compound  symmetry  case  experiment  method  result
ordered Si₀.₅Ge₀.₅O₂  P2₁  -  -  PW91  mean electron effective mass 0.64 electron masses
intermetallic Ti₃Ta₂Ru₄Cu  P4mm  +1.6% biaxial strain in the (001) plane  -  PBEsol  volume 14.8 Å³ per atom
lutetium gallium aluminum oxide (LuGaAl₂O₆)  R3  +2.4% biaxial strain in the (10-10) plane, other dimensions held  -  PBEsol  computed smallest direct gap 3.185 eV
hexagonal gallium phosphide  -  -1.6% uniaxial strain along [0001]  unstrained GaP (F-43m): volume 20.24 Å³/atom (diffraction)  r2SCAN  volume 20.3 Å³ per atom